First-principles data

Calculations on Nb2Pt2Se5Te3 in P3m1 with rVV10 yield a density of states within about 0.4 eV of the Fermi level of 0.502 states/eV per atom.
With DFT-r2SCAN, we obtain for TiHf3C2S2 in P-3m1, No. 164 (+2.4% biaxial strain in the (0001) plane, other dimensions held) (remark: doubtful: the average over energy may be far from the value at the Fermi level itself, and can even change the other way) a density of states within about 0.4 eV of the Fermi level of 0.241 states/eV per atom.
Calculations on SnCoCuSe4 in Imma, No. 74 (+1% biaxial strain in the (001) plane) with AM05 yield a density of states within about 0.4 eV of the Fermi level of 0.409 states/eV per atom.
Calculations on GaCu2AgS4 in Pmn21, No. 31 (-1% uniaxial strain along [001]) with DFT-PBEsol yield a density of states within about 0.4 eV of the Fermi level of 0.639 states/eV per atom, an energy relative to the unstrained cell of 0.572 meV/atom and a uniaxial stress, positive in tension of -0.978 GPa.
Calculations on Au4V in I4/m, No. 87 (spins up-up-down) with vdW-DF2 yield a density of states within about 0.4 eV of the Fermi level of 0.718 states/eV per atom, a spin polarisation near the Fermi level of 22.88 %, a largest spin moment on one atom of 1.963 μB and an energy relative to the parallel start of -26.20 meV per V atom. Experimentally, Au4V (I4/m) has an ordered moment of 1 μB (for V, pulsed-field magnetization).
With rev-vdW-DF2, we obtain for VS2 in P63/mmc, No. 194 (on the lattice of NbS2) a density of states within about 0.4 eV of the Fermi level of 0.633 states/eV per atom, a spin polarisation near the Fermi level of 4.89 % and a largest spin moment on one atom of 0.845 μB.
Calculations on Al6Pt5 in Immm, No. 71 (on the lattice of Ni5Al6) with PBEsol+SOC (remark: doubtful: the average over energy may be far from the value at the Fermi level itself, and can even change the other way) yield a density of states within about 0.4 eV of the Fermi level of 0.300 states/eV per atom.
With DFT-PBEsol, we obtain for Pd4ZrHf3Ge4 in Cm, No. 8 (+0.5% uniaxial strain along [100]) a density of states within about 0.4 eV of the Fermi level of 0.268 states/eV per atom, an energy relative to the unstrained cell of 0.215 meV/atom and a uniaxial stress, positive in tension of 0.837 GPa.
With MS-B86bl, we obtain for Cr4CP3 in C2 (at 4 GPa) a density of states within about 0.4 eV of the Fermi level of 0.589 states/eV per atom.
With DFT-PBEsol, we obtain for Ag2LiPt9 in P-3m1, No. 164 (+0.8% biaxial strain in the (0001) plane) a density of states within about 0.4 eV of the Fermi level of 0.798 states/eV per atom, an energy relative to the unstrained cell of 2.037 meV/atom and a mean in-plane stress, positive in tension of 2.893 GPa.
Calculations on Hf4GaSe8 in F-43m with DFT-r2SCAN yield a density of states within about 0.4 eV of the Fermi level of 0.420 states/eV per atom.
Calculations on Hf3Co2Ni2Si5 in Pmm2 with WC yield a density of states within about 0.4 eV of the Fermi level of 0.592 states/eV per atom.
With DFT-PBEsol, we obtain for In2Au4BiSb in Amm2 (+1.6% uniaxial strain along [010]) a density of states within about 0.4 eV of the Fermi level of 0.384 states/eV per atom and a uniaxial stress, positive in tension of 0.544 GPa.
Calculations on Ni4Ca4Si3Ge in R3, No. 146 with DFT (LDA) yield a density of states within about 0.4 eV of the Fermi level of 0.375 states/eV per atom.
With r²SCAN+D3(BJ), we obtain for Sn3TiSSe7 in Pm, No. 6 (-0.8% biaxial strain in the (001) plane) a density of states within about 0.4 eV of the Fermi level of 0.287 states/eV per atom, an energy relative to the unstrained cell of 1.248 meV/atom and a mean in-plane stress, positive in tension of -0.956 GPa.
With vdW-DF2, we obtain for Co6IrGe4 in P3m1 a density of states within about 0.4 eV of the Fermi level of 1.076 states/eV per atom, a spin polarisation near the Fermi level of -32.85 % and a largest spin moment on one atom of 1.429 μB.
With DFT-r2SCAN, we obtain for Sn2Mn3Se2 in R-3m, No. 166 (spins ferromagnetic) a density of states within about 0.4 eV of the Fermi level of 0.597 states/eV per atom, a spin polarisation near the Fermi level of -2.19 % and a largest spin moment on one atom of 2.781 μB.
With DFT-PBEsol, we obtain for Fe8Co2Mn in C2/m, No. 12 a density of states within about 0.4 eV of the Fermi level of 1.017 states/eV per atom, a spin polarisation near the Fermi level of 13.93 % and a largest spin moment on one atom of 2.414 μB.
Calculations on GeSi3C3 in R3m, No. 160 (at 10 GPa) with DFT-r2SCAN yield a density of states within about 0.4 eV of the Fermi level of 0.180 states/eV per atom.
Calculations on SnPt3S4Se4 in P3m1 (at 2 GPa) with SCAN yield a density of states within about 0.4 eV of the Fermi level of 0.118 states/eV per atom.
Calculations on Ti7C2N5 in C2/m, No. 12 (at 12 GPa) with DFT-r2SCAN yield a density of states within about 0.4 eV of the Fermi level of 0.349 states/eV per atom.
Calculations on Cu2SnTe3 in Cc (-1% uniaxial strain along [001]) with DFT-PBEsol yield a density of states within about 0.4 eV of the Fermi level of 0.253 states/eV per atom, an energy relative to the unstrained cell of 0.571 meV/atom and a uniaxial stress, positive in tension of -0.568 GPa.
With DFT-r2SCAN, we obtain for Mg4Sc6HfZr in I4/mmm (+1% biaxial strain in the (001) plane) a density of states within about 0.4 eV of the Fermi level of 1.004 states/eV per atom, an energy relative to the unstrained cell of 0.631 meV/atom and a mean in-plane stress, positive in tension of 0.559 GPa.
With SOGGA, we obtain for CoMnV6 in Cmmm, No. 65 (P4/mmm order) a density of states within about 0.4 eV of the Fermi level of 0.904 states/eV per atom.
With DFT-r2SCAN, we obtain for Gd3CdO in R-3m, No. 166 a density of states within about 0.4 eV of the Fermi level of 0.654 states/eV per atom, a shear modulus (Hill average) of 46.59 GPa, a Young's modulus (Hill average) of 116.6 GPa, an elastic constant C11 of 138.2 GPa, an elastic constant C12 of 48.72 GPa and an elastic constant C13 of 48.25 GPa.
Calculations on Cu9Mn2Sb in P4/mmm, No. 123 (at 1.5 GPa) with DFT-r2SCAN yield a density of states within about 0.4 eV of the Fermi level of 0.338 states/eV per atom, a spin polarisation near the Fermi level of -26.97 % and a largest spin moment on one atom of 3.961 μB.
With mTASK, we obtain for WTiZrTe6 in P312, No. 149 a density of states within about 0.4 eV of the Fermi level of 0.525 states/eV per atom.
Calculations on L12 Pd3Cr with WC yield a density of states within about 0.4 eV of the Fermi level of 1.193 states/eV per atom and a largest spin moment on one atom of 3.072 μB.
With rev-vdW-DF2, we obtain for ScICl in P1, No. 1 (P1 order) (remark: doubtful: the cells may differ in a second way, such as a distortion that only some of them made, so their differences needn't come from the stated change) a density of states within about 0.4 eV of the Fermi level of 0.703 states/eV per atom and an energy relative to the C2/m order of 5.131 meV/atom.
Calculations on Mg4TeSeS10 in P-1, No. 2 (at 3 GPa) with DFT-PBEsol yield a density of states within about 0.4 eV of the Fermi level of 0.195 states/eV per atom.
Calculations on Ag2MgTeSe4 in Imma, No. 74 (Imma order with 46% unlike pairs) with DFT-PBEsol yield a density of states within about 0.4 eV of the Fermi level of 0.344 states/eV per atom.
Calculations on NiVAs in Pnma, No. 62 with r²SCAN+SOC yield a density of states within about 0.4 eV of the Fermi level of 0.659 states/eV per atom.